{"formula": "ZrKNTe", "sg": "P4/nmm, no. 129", "xc": "r²SCAN", "cell volume per atom [Å^3/atom]": 26.5}
{"formula": "TlLiNaRbF6", "sg": "P21/c, no. 14", "xc": "r²SCAN", "cell volume per atom [Å^3/atom]": 14.8}
{"formula": "BeIr4Fe2Mg", "sg": "I41/amd, no. 141", "xc": "r²SCAN", "cell volume per atom [Å^3/atom]": 13.1}
{"formula": "Ir4LaCsGe2Si2", "sg": "P4mm, no. 99", "xc": "r²SCAN", "cell volume per atom [Å^3/atom]": 21.5}
{"formula": "Ni5FeSi", "sg": "P4/mmm, no. 123", "xc": "r²SCAN", "cell volume per atom [Å^3/atom]": 11.4}
{"formula": "Ta2BC", "sg": "Cmcm, no. 63", "xc": "PBEsol", "cell volume per atom [Å^3/atom]": 11.2}
{"formula": "Hf4Pb2C3", "sg": "C2/m", "case": "no spin", "xc": "r²SCAN", "cell volume per atom [Å^3/atom]": 17.4}
{"formula": "Ta2Te3", "sg": "C2/m, no. 12", "xc": "r2SCAN+D4", "cell volume per atom [Å^3/atom]": 26.8, "expt.": "volume = 25.83 Å³/atom (diffraction)"}